{"formula": "Pb4SiGe3", "sg": "No. 160", "xc": "SCAN", "theoretical VBM–CBM gap [eV]": 0.0}
{"formula": "MgGa2SiAs4", "sg": "No. 5", "xc": "GW (G0W0@r²SCAN)", "theoretical VBM–CBM gap [eV]": 1.4}
{"formula": "AgNCO", "sg": "No. 63", "xc": "r²SCAN+rVV10", "theoretical VBM–CBM gap [eV]": 2.2, "experiment": "optical gap = 4.0 eV (optical)"}
{"formula": "Ba4Sn3Ge9", "sg": "No. 8", "case": "[001] axis strained uniaxially by -0.8%", "xc": "HSE03", "theoretical VBM–CBM gap [eV]": 0.0}